First-principles data

boron nitride, isolated sheet, +2% in-plane biaxial strain by DFT (r2SCAN) => strain energy 23.32 meV atom⁻¹, average in-plane stress σ_2D (+ tensile, − compressive) 6.721 N/m
15R-silicon carbide by BLYP+D3(BJ) => m_e* 0.37 mₑ [measured: electron mass 1 m_e (15R)]
ordered SnS0.5Se0.5 [Pmm2], -0.75% [001] uniaxial strain by DFT-PBE => a-axis lattice constant 4.211 Å, cell parameter along the b axis 5.967 Å, lattice constant c 4.265 Å, ρ_calc 5.398 g/cm^3, average nearest-neighbor distance ⟨d_NN⟩ 2.862 Å, shortest Sn–neighbor distance in the first coordination shell 2.783 Å
TiGe [Fm-3m] by PET-MAD-S 1.6 (machine-learned potential) => incompressibility 109 GPa
cubic cesium thallium trichloride [Fm-3m], -3% [111] uniaxial strain by DFT (LDA) => hole effective mass (harmonic mean over directions) 0.481 mₑ, strain energy 1.006 meV atom⁻¹, σ_uniaxial (tensile > 0) -0.330 GPa
ordered Sn0.25Si0.75 [P3m1] by PET-OMat-S (machine-learned potential) => incompressibility 68 GPa
alpha-PbO2-type tin dioxide by DFT (LDA) => calculated band gap 0.80 eV [measured: SnO2 (Pbcn): band gap 3.74 eV (film, optical transmission)]
cobalt disulfide [Pa-3] by DFT (r2SCAN) => volume 14.0 A^3/atom [measured: volume 14.16 Å³/atom (295 K, diffraction)]
BiGaCu6 [P-6m2] by PET-OMat-S (machine-learned potential) => volume 14.5 A^3/atom
NdSb [I4/mmm], +1.5% shear strain between [100] and [001] by DFT-PBEsol => electronic DOS in a window of about ±0.4 eV centered on the Fermi energy 2.778 states/eV per atom, maximum local spin moment 3.004 μ_B, strain energy 0.290 meV atom⁻¹, τ_shear 0.202 GPa [measured: unstrained NdSb (phase not stated): ordered moment 2.99 μB (for Nd, 4.2 K)]
TaSi3C2Ge2 [P3m1], under an applied pressure of 12 GPa by GFN1-xTB (tight binding) => volume 13.4 A^3/atom
SiGe [R3m], -2% biaxial strain in the (11-20) plane by MACE-MPA-0 (machine-learned potential) => strain energy 9.136 meV atom⁻¹, average in-plane stress (tensile positive) -3.433 GPa